Simulation summary

1. HfZrCl8 (P2): PET-MAD-S 1.6+D3(BJ) (machine-learned potential) volume 27.3 Å³/atom
2. Pr2CuO4 (I4/mmm), -1% uniaxial strain parallel to [100]: CHGNet 0.3.0 (machine-learned potential) volume 14.2 Å³/atom; vs experimental value: unstrained Pr2CuO4 (I4/mmm): volume 13.69 Å³/atom (diffraction)
3. SrMgNi4O8 (I-4m2), in the ferromagnetic phase: DFT-PBEsol volume 12.1 Å³/atom
4. BaNiGe (Pnma): DFT-PBE volume 25.4 Å³/atom; vs experimental value: volume 25.03 Å³/atom (293 K, diffraction)
5. zincblende HfC: DFT-PBEsol (remark: doubtful) volume 15.6 Å³/atom
6. SnZnS2 (P-6m2): PBE+D2 volume 26.6 Å³/atom
7. TiSiO4 (P2): DFT-PBEsol volume 15.7 Å³/atom
8. Mg2Sn2GeO8 (C2/m): MACE-MPA-0 (machine-learned potential) volume 12.9 Å³/atom
9. Al5PAs3Sb (Cm): PBE+D3(BJ) volume 23.5 Å³/atom
10. Pb2TiSnO6 (Pmm2): MACE-MPA-0 (machine-learned potential) volume 13.6 Å³/atom
11. Sc3GaO6 (R3): PET-OMat-S (machine-learned potential) volume 11.5 Å³/atom
12. TaSbO5 (I4mm): PET-OMAD-S (machine-learned potential) volume 18.5 Å³/atom
13. Sn5Si3 (Cm): DFT-PBEsol volume 28.7 Å³/atom
14. GaAlSb2 (Cm), +0.8% (001) biaxial strain: PET-MAD-S 1.6 (machine-learned potential) volume 29.5 Å³/atom
15. Al3P2As (P3m1), +1.5% uniaxial strain parallel to [0001]: SevenNet-0 (machine-learned potential) volume 21.8 Å³/atom
16. MnVO3 (R3c): DFT-PBEsol volume 8.9 Å³/atom
17. ScBN2 (R32): DFT (LDA) volume 10.9 Å³/atom
18. B2 HfRu: PW91 volume 17.1 Å³/atom; vs experimental value: volume 16.77 Å³/atom (diffraction)
19. AlCu (P63/mmc): PET-OMat-S (machine-learned potential) volume 13.6 Å³/atom; vs experimental value: AlCu (C2/m): volume 14.03 Å³/atom (diffraction)
20. cubic PbZrO3 (Pm-3m): DFT-PBE volume 14.7 Å³/atom; vs experimental value: PbZrO3 (Pbam): volume 14.27 Å³/atom (100 K, diffraction)
21. TiO2(B): DFT (LDA) volume 11.5 Å³/atom; vs experimental value: TiO2 (P42/mnm): volume 10.38 Å³/atom (diffraction)
22. PtNi3GeSi3 (Pm), +3% (010) biaxial strain: PET-MAD-S 1.6 (machine-learned potential) volume 13.3 Å³/atom
23. antifluorite Mg2Sn (Fm-3m): PET-OMat-S (machine-learned potential) volume 26.3 Å³/atom; vs experimental value: volume 25.80 Å³/atom (diffraction)
24. TaGe (F-43m): PET-OMat-S (machine-learned potential) volume 24.9 Å³/atom
25. SiSn (Cm): DFT (r2SCAN) volume 27.0 Å³/atom
26. Mo2S2SeTe (P3m1), -1.5% biaxial strain in the (0001) plane: DFT (LDA) volume 18.7 Å³/atom
27. FeNi3Si2 (P-3m1), at 3 GPa: MACE-MPA-0 (machine-learned potential) volume 10.7 Å³/atom
28. InVO4 (Cmmm): DFT-PBEsol volume 11.2 Å³/atom; vs experimental value: InVO4 (Cmcm): volume 13.53 Å³/atom (diffraction)
29. LiNiAl2 (Fm-3m): PET-OMat-S (machine-learned potential) volume 12.7 Å³/atom
30. K2La2SiC3O12 (Pm), +2.25% (001) biaxial strain: DFT-PBEsol volume 14.1 Å³/atom
31. BaSrCaMgSi2O8 (P3m1), -3% uniaxial strain parallel to [0001]: PET-OMAD-S (machine-learned potential) volume 12.5 Å³/atom
32. ZrMoO5 (I4mm), pressurized to 4 GPa: SevenNet-l3i5 (machine-learned potential) volume 19.5 Å³/atom